{"compound": "Ga₃Ir", "space_group": "No. 136", "method": "GGA-PBEsol", "average DOS within approximately ±0.4 eV of the Fermi level [states/eV per atom]": 0.204}
{"compound": "As₂GaIn₃N₂", "space_group": "No. 42", "method": "PET-OMat-S (machine-learned potential)", "formation energy per atom [eV atom⁻¹]": 0.0}
{"compound": "Al₂GaP₃", "space_group": "No. 156", "system": "neutral aluminum-on-phosphorus antisite defect (next to 4 Al), 24-atom cell, from the pure elements", "method": "GGA-PBE", "remark": "doubtful", "defect formation enthalpy ΔHf [eV]": 3.9}
{"compound": "K₂NaS₄Sb", "space_group": "No. 121", "method": "r²SCAN", "static k value": 8}
{"compound": "FeB-type TiSi", "space_group": "Pnma", "system": "(001) surface, 5.0 Å film", "method": "rev-vdW-DF2", "workfunction [eV]": 4.5}
{"compound": "AlGa₂InP₄ (0 1 0) surface", "space_group": "No. 8", "system": "4.0 Å film", "method": "GGA-PBEsol", "remark": "doubtful: it includes the strain energy of another functional's geometry", "specific surface energy [J m⁻²]": 0.6}
{"compound": "AlCu₃", "space_group": "No. 11", "method": "GGA-PBEsol", "average DOS within approximately ±0.4 eV of the Fermi level [states/eV per atom]": 0.280}
{"compound": "CHf₂N₃V₂ (0 1 0) surface", "space_group": "No. 12", "system": "4.6 Å film", "method": "GGA-PBEsol", "average nearest-neighbor distance [angstrom]": 2.026, "geometric slab thickness excluding atomic radii [angstrom]": 3.211, "min. internuclear distance [angstrom]": 1.912}
{"compound": "Cl₈FeMnNa₄", "space_group": "No. 10", "system": "lead substitutional on sodium (7-fold site), 12.5% Pb", "method": "GGA-PBEsol", "a [angstrom]": 6.928, "lattice constant b [angstrom]": 3.788, "c-axis lattice parameter [angstrom]": 11.74, "mean dopant-site bond length (CN = 7) [angstrom]": 2.912, "volumetric strain based on volume per atom [%]": 1.741}
{"compound": "MgFeF4", "space_group": "Cmmm", "system": "(010) surface, 10.2 Å film", "method": "GGA-PBEsol", "maximum spin magnetic moment on a single atom [Bohr magnetons]": 3.402}
{"compound": "In₃SSe₂", "space_group": "No. 8", "system": "isolated sheet, 1 layer", "method": "PBE+D3(BJ)", "remark": "doubtful", "harmonic average of the effective mass of holes over crystal directions [mₑ]": 3.522}
{"compound": "InSbSe₃", "space_group": "No. 12", "lab value": "InSbSe3 (Pnma): band gap 0.92 eV (optical measurement)", "method": "r²SCAN+D3(BJ)", "computed band-gap energy [eV]": 0.0}
{"compound": "S₃SeZn₄ (112̄0) surface", "space_group": "No. 156", "system": "9.6 Å film", "method": "r²SCAN+D3(BJ)-ATM", "electron affinity (EA) [eV]": 3.3}
{"compound": "CdNiO₂ (112̄0) surface", "space_group": "No. 156", "system": "9.8 Å film", "method": "DFT-LDA", "average nearest-neighbor distance [angstrom]": 1.917, "geometric slab thickness excluding atomic radii [angstrom]": 8.786, "min. internuclear distance [angstrom]": 1.785}
{"compound": "AlGaLa₂O₆", "space_group": "No. 148", "method": "GGA-PBE", "volume [Å^3/atom]": 12}
{"compound": "SnSiO4", "space_group": "P21", "method": "GGA-PBEsol", "formation energy per atom [eV atom⁻¹]": -2.1}
{"compound": "GeO₄Si (1 0 0) surface", "space_group": "No. 31", "system": "8.3 Å film", "method": "PBE+D3(BJ)", "ionization potential [eV]": 6.9}
{"compound": "BNa₃Se₃", "space_group": "No. 15", "method": "r²SCAN", "formation energy per atom [eV atom⁻¹]": -1.0}
{"compound": "Hf₃S₄Se₂", "space_group": "No. 8", "method": "PBE+D3(BJ)", "a [angstrom]": 13.33, "lattice constant b [angstrom]": 3.644, "c-axis lattice parameter [angstrom]": 8.621, "density [g/cm³]": 6.742, "average nearest-neighbor distance [angstrom]": 2.562, "angle between the a and c axes of the conventional cell [°]": 104.8}
{"compound": "wurtzite CSi (101̄0) surface", "system": "13.4 Å film, hydrogen-capped", "method": "GGA-PBE", "excess energy per unit surface area vs. the bulk and free H₂ molecules [J m⁻²]": -0.059}
{"compound": "Co₄NiSi₁₀", "space_group": "No. 2", "method": "GGA-PBEsol", "average DOS within approximately ±0.4 eV of the Fermi level [states/eV per atom]": 0.290}
{"compound": "Ge₃Si", "space_group": "No. 186", "system": "neutral germanium vacancy (next to 1 Ge and 3 Si), 32-atom cell, Ge-rich", "method": "GGA-PBEsol", "remark": "doubtful: it includes the strain energy of another functional's geometry", "defect formation enthalpy ΔHf [eV]": 1.9}
{"compound": "low cristobalite (O₂Si)", "system": "(0 0 1) facet, 7.0 Å film", "lab value": "O2Si (amorphous): ionisation energy 9.4 eV", "method": "r²SCAN+D3(BJ)", "ionization potential [eV]": 8.4}
{"compound": "CoFe₂ (0 1 0) surface", "space_group": "No. 69", "system": "9.9 Å film", "method": "RPBE", "magnetization M [μ_B/atom]": 2.3}